PBEsol predicts that rhombohedral Cd3BeS3Te (space group R3m) has an energy of formation of -0.59 eV/atom.
PET-OMat-S (machine-learned potential) gives orthorhombic Al3PAsSb (space group C222) an energy of formation of -0.38 eV/atom.
PBEsol predicts that cubic Nb6RhGa (space group Pm-3) has a bulk modulus of 197 GPa.
PET-OMat-S (machine-learned potential) predicts that MnFe2Si (space group Fm-3m) (-0.8% biaxial strain in the (110) plane) has a volume of 10.7 Å³/atom. Experiment gives unstrained MnFe2Si (Fm-3m) a volume of 10.92 Å³/atom (diffraction).
TM gives Cd2Pb2SSe2Te (space group Amm2) (remark: doubtful: it includes the strain energy of another functional's geometry) an energy of formation of -0.31 eV/atom.
LDA predicts that orthorhombic In2Al2GaN4As (space group Imm2) has a volume of 14.0 Å³/atom.
DSH predicts that Mg2ZrO4 (space group Pbam) has a calculated band gap of 7.19 eV.
TM gives Au2ZnCl4 (space group I-4) (remark: doubtful: it relaxed to a cell whose proportions differ from the given one's by over 8%) a hole mass (harmonic mean over directions) of 2.580 m_e.